| Compound | Space group | experimental value | Theory | V/N [A^3/atom] |
|---|---|---|---|---|
| NbS₂I₂ | C2/m | - | r2SCAN+D3 | 29 |
| LaCoN | P42/mmc | - | DFT (r2SCAN) | 17 |
| Ba₂Mn₂OSe₂F₂ | I4/mmm | - | DFT (r2SCAN) | 20 |
| CsBa(CO3)F | P-6m2 | - | DFT (r2SCAN) | 20 |
| PtSnTe | Pca2₁ | - | r2SCAN+rVV10 | 23 |
| ThNiCH | Pmmm | - | DFT-PBEsol | 12 |
| Nb₂PN | P6₃/mmc | - | DFT (r2SCAN) | 13 |
| CaY₂Se₄ | Cmmm | - | r2SCAN+rVV10 | 27 |
| K₂NiP₂ | Cmcm | volume 24.76 Å³/atom (diffraction) | r2SCAN+rVV10 | 24 |
| Na₂SnSe₃ | Cc | - | r2SCAN+rVV10 | 30 |
| BaBeF4 | Pnma | volume 13.59 Å³/atom (diffraction) | DFT (r2SCAN) | 14 |
| TaMoRu₄B₄ | P1 | - | DFT-PBE | 11 |